DFT results

We ran PET-OMAD-S+D3(BJ) (machine-learned potential) on PbSnO3 (Imma) and found that its volume is 13.2 Å³/atom. Experimentally, PbSnO3 (Fd-3m) has a volume of 15.39 Å³/atom (diffraction).
We ran PET-MAD-S 1.6 (machine-learned potential) on body-centered cubic Rb and found that its volume is 93.7 Å³/atom. In the lab, it shows a volume of 88.56 Å³/atom (90 K, diffraction).
We ran DFT (LDA) on TaMoSe4 (P2/m) and found that its volume is 20.0 Å³/atom.
When WC-type NbN is calculated with DFT (PBEsol), the volume is 10.8 Å³/atom. As measured, NbN (P-6m2) has a volume of 10.44 Å³/atom (diffraction).
We ran MACE-MPA-0 (machine-learned potential) on ScNbO4 (#65) (-1.2% biaxial strain in the (010) plane) and found that its volume is 12.1 Å³/atom.
We ran DFT (PBEsol) on HfZr5N6 (P2/m) (+1.2% biaxial strain in the (001) plane) and found that its volume is 11.9 Å³/atom.
When chalcopyrite CuInS2 (#122) is calculated with DFT (r2SCAN), the volume is 21.2 Å³/atom. When it is measured, the volume is 21.20 Å³/atom (diffraction).
When cubic BaTiO3 (#221) (-1% uniaxial strain along [111]) is calculated with PET-MAD-S 1.6 (machine-learned potential), the volume is 12.7 Å³/atom. As measured, unstrained BaTiO3 (Pm-3m) has a volume of 12.87 Å³/atom (diffraction).